Calculated properties

orthorhombic Si₂CGe (#31), biaxially strained by +1.5% in the (001) plane, cell otherwise fixed by GFN1-xTB (tight binding) => density of states within about 0.2 eV of the Fermi level 0.046 states/eV per atom, energy relative to the unstrained cell 5.864 meV/atom, mean in-plane stress, positive in tension 3.795 GPa
VGe2Sb (R3m) by PBEsol => density of states within about 0.2 eV of the Fermi level 0.751 states/eV per atom, mean Fermi velocity 2.506 10⁵ m/s
zinc-blende CdTe, +2.4% isotropic strain within the (001) plane by PET-OMAD-S (machine-learned potential) => lowest optical phonon at the zone centre (negative if imaginary) 137.1 cm⁻¹
ZnSe (P4/nmm) by PET-OMAD-S+D3(BJ) (machine-learned potential) => formation energy -0.45 eV/atom [experiment: ZnSe (F-43m): formation enthalpy -163 kJ/mol]
trigonal NbWCO (#156) by PET-OMAD-S (machine-learned potential) (remark: without LO-TO splitting) => highest zone-center phonon 755 cm-1
rhombohedral titanium niobium nitride (Ti₆NbN₇) (#166), under 6 GPa by PET-OMat-S (machine-learned potential) => volume 9.6 Å³/atom
Ta3Nb3V2N8 (P3m1), -1% uniaxial strain along [11-20] by MACE-MPA-0 (machine-learned potential) => volume 10.4 Å³/atom
tetrataenite (NiFe), strained +5.4% in shear between [110] and [001] by r2SCAN => density of states within about 0.2 eV of the Fermi level 0.591 states/eV per atom, mean Fermi velocity 5.218 10⁵ m/s, spin polarisation near the Fermi level -56.58 %, largest spin moment on one atom 2.905 μB, energy relative to the unstrained cell 11.61 meV/atom, shear stress 6.412 GPa [experiment: unstrained Fe0.5Ni0.5 (alloy, Fm-3m): ordered moment 2.6 μB (for Fe, neutron diffraction and magnetometry)]
GeSb2S4, sheet by HSE03 => calculated smallest direct gap 0.562 eV
monoclinic SnSi₅C₆ (#5) by r2SCAN => formation energy -0.13 eV/atom
beta-FeP₄ (#15), -3% isotropic strain within the (001) plane by PBEsol => electron effective mass 0.59 m_e
trigonal cadmium mercury zinc sulfide (CdHgZn₂S₄) (#156) by PBE => hole mass (harmonic mean over directions) 0.300 m_e, shear modulus (Hill average) 21.74 GPa, Young's modulus (Hill average) 58.02 GPa, elastic constant C11 84.81 GPa, elastic constant C12 43.76 GPa
orthorhombic titanium zirconium oxide (TiZr₂O₆) (#71) by PBE => density 5.685 g/cm³, mean distance to the nearest neighbour 2.137 Å, lattice constant a 3.577 Å, lattice constant b 5.028 Å, lattice constant c 10.60 Å, mean distance from the Ti site to its 8 nearest neighbours 2.134 Å
Co4Hf4Si7 (I4/mmm), +2% uniaxial strain along [001] by MACE-MPA-0 (machine-learned potential) => energy relative to the unstrained cell 5.329 meV/atom, uniaxial stress, positive in tension 6.090 GPa
karelianite (V₂O₃), [0001] axis strained by +2.4%, remaining dimensions unchanged by PBEsol (remark: doubtful) => spin polarisation near the Fermi level 5.51 %
AgBP₂S₆, atomically thin sheet, biaxially strained in plane by +1.5% by PBE (remark: without LO-TO splitting) => highest zone-center phonon 648 cm-1
cuprite Cu₂O by MACE-MPA-0 (machine-learned potential) => longitudinal speed of sound in a polycrystal 4.590 km/s, transverse speed of sound in a polycrystal 1.197 km/s, elastic Debye temperature 172.2 K [experiment: longitudinal speed of sound 4.5 km/s (single crystal), Debye temperature 181 K (from elastic constants)]
indium selenide (InSe), atomically thin sheet by PBE => ionization potential 5.95 eV
cubic Mg-Lu-Al compound MgLu₂Al (#225) by PW91 => lowest optical phonon at the zone centre (negative if imaginary) 103.3 cm⁻¹
B2 CoFe, -3.6% isotropic strain within the (001) plane by PBE => volume 11.3 Å³/atom [experiment: unstrained CoFe (Pm-3m): volume 11.66 Å³/atom (diffraction)]
GeSnS2Se2, sheet, -1.2% biaxial strain in its plane by PBE+D3(BJ) => electron affinity 5.46 eV
tetragonal AlBiO₂Te (#107) by r2SCAN (remark: doubtful: it includes the strain energy of another functional's geometry) => formation energy -1.42 eV/atom
tetragonal zirconium titanium chromium nitride (ZrTi₃CrN₅) (#107) by MACE-MPA-0 (machine-learned potential) => elastic constant C44 93.34 GPa
monoclinic hafnium molybdenum oxide (HfMoO₅) (#12), -1.6% uniaxial deformation along [100] by PBE => volume 14.6 Å³/atom